First-principles data

[PBE] orthorhombic ZrHfC₂ (space group Pmmn), neutral Zr vacancy, 32 atoms per supercell, pure elements as reference (remark: doubtful: it includes the strain energy of another functional's geometry): formation enthalpy = 8.79 eV
[optB88-vdW] alpha-SnO, free-standing 2D crystal, 1 ML: electron affinity = 2.29 eV [experimental value: SnO (P4/nmm): electron affinity 3.8 eV (printed film about 4 nm thick, UPS)]
[PET-OMat-S (machine-learned potential)] hexagonal VAlC₂(101̄0) surface (space group P6₃mc), 5.7 Å thick film: surface energy = 1.55 J/m²
[SevenNet-l3i5 (machine-learned potential)] wurtzite InSb (space group P63mc), (11-20) surface, 9.4 Å film: surface energy = 0.25 J/m²
[LDA] rhombohedral YKF₄(112̄0) surface (space group R3̄m), 4.0 Å thick film: valence band maximum below the vacuum level = 8.01 eV
[PBEsol] Zr3CN2 (space group P-3m1), (10-10) surface, 8.5 Å film: mean density of states in a window of roughly ±0.2 eV centred on EF = 0.319 states/eV per atom
[MACE-MPA-0 (machine-learned potential)] rhombohedral In₅P₂AsSb₂ (space group R3m): V/N = 30.9 A^3/atom
[HSE06] triclinic Al₂Na₂K₄As₃P (space group P1), neutral antisite As on the Al sublattice, supercell size: 24 atoms: calculated largest gap near EF = 1.145 eV, calculated ε(lowest unoccupied) − ε(highest occupied) = 1.145 eV
[r2SCAN] monoclinic PdPtSi(100) surface (space group C2/m), 13.1 Å thick film (remark: doubtful: it includes the strain energy of another functional's geometry): surface energy = 1.24 J/m²
[EAM (force field)] orthorhombic Ni₂PtFe (space group Imma) (remark: without LO-TO splitting): top zone-centre optical mode = 281 cm⁻¹
[PBEsol] cubic RbBH₄(001) surface (space group F4̄3m), 13.9 Å thick film: surface energy = 0.12 J/m²
[PBEsol] AlP, (110) slab, ≈10-Å-thick layer: unit-cell edge length a = 3.872 angstrom, length of lattice vector b = 5.476 angstrom, mean NN distance = 2.344 angstrom, separation of the outermost nuclei along the surface normal = 8.094 angstrom
[r2SCAN] Fe5Co2 (space group Fmmm), Zn substituting for Co, 25% Zn: mean density of states in a window of roughly ±0.4 eV centred on EF = 0.569 states/eV per atom, near-EF spin polarization = -50.68 %, net μ_spin per cell = 31.85 μ_B, maximum spin magnetic moment on a single atom = 2.862 μ_B
[PBE] tetragonal Ga₂In₃As₅(100) surface (space group I4̄m2), 8.5 Å thick film: valence band maximum below the vacuum level = 4.85 eV
[LDA] rhombohedral YNaF₄(112̄0) surface (space group R3̄m), 3.8 Å thick film: mean NN distance = 2.125 angstrom, film thickness measured between the outermost atomic centers = 2.375 angstrom, shortest nearest-neighbor distance = 2.089 angstrom
[PBE] lautite (CuAsS) (remark: doubtful: it includes the strain energy of another functional's geometry): formation energy per atom = -0.12 eV per atom [experimental value: formation enthalpy -64.3 kJ/mol, or -0.222 eV per atom (at 298 K, by electromotive force measurements)]
[HSEsol] ThCl4 (space group I41/amd), (110) surface, 17.9 Å film (remark: doubtful: the k-points may have missed a band edge, or a crossing of bands): electron affinity = 3.89 eV
[PBE+D3(BJ)] monoclinic In₃Se₂S (space group Cm): mean interlayer spacing ⟨d⟩ = 8.241 angstrom
[PBEsol] Zn4SeS3 (space group P-43m), neutral S vacancy, 32-atom cell, from the pure elements: formation enthalpy = 3.83 eV
[r²SCAN+D3(BJ)] hexagonal MoTiS₄ (space group P6̄m2), Sb at the S position (next to 3 Mo), substituted fraction x = 1/16: substitution energy = 2.34 eV
[PBEsol] rhombohedral NiPdSi₄(112̄0) surface (space group R3̄m), 3.9 Å thick film: work function φ = 4.48 eV
[LDA] Mg3ZnCd4S8 (space group Pm): ρ_calc = 3.889 g/cm3, mean NN distance = 2.411 angstrom, unit-cell edge length a = 6.939 angstrom, length of lattice vector b = 3.997 angstrom, unit-cell parameter c = 13.00 angstrom, interaxial angle β in the conventional cell = 90.00 degrees
[PBEsol] tetragonal WO₃(100) surface (space group P4/ncc), 7.9 Å thick film: valence band maximum below the vacuum level = 8.56 eV
[PBEsol] tetragonal SnSi₂(100) surface (space group I4̄m2), hydrogen-terminated film, 6.1 Å thick: electron affinity = 3.68 eV
[HSE06] rocksalt ZnO (space group Fm3̄m): calculated band gap = 2.71 eV [experimental value: ZnO (wurtzite, P63mc): band gap 3.37 eV]
[PBEsol] rhombohedral Al₈P₄SbAs₃ (space group R3m): V/N = 22.4 A^3/atom
[PBE] Zr4N4Cl3Br, sheet (remark: doubtful): electron affinity = 4.70 eV
[MACE-MPA-0+D3(BJ) (machine-learned potential)] monoclinic BiSbTe₃ (space group P2/m): VRH shear modulus G = 18.01 GPa, E_VRH = 46.68 GPa
[PBEsol] trigonal AlIn₂N₃ (space group P3m1), neutral In vacancy (site 1 of 2), 24 atoms per supercell, pure elements as reference: formation enthalpy = 6.53 eV
[PBE+D4] rhombohedral Bi₂Se₃, free-standing 2D crystal, number of layers: 3: cleavage energy Ecl = 0.39 J/m²
[PBE] trigonal Ga₃P₂As(112̄0) surface (space group P3m1), 3.9 Å thick film (remark: doubtful: it includes the strain energy of another functional's geometry): surface energy = 0.51 J/m²
[PBE0] monoclinic InZn₂Sc₃O₈ (space group Cm), neutral O vacancy (site 5 of 8), supercell size: 28 atoms: calculated largest gap near EF = 3.139 eV, calculated ε(lowest unoccupied) − ε(highest occupied) = 3.139 eV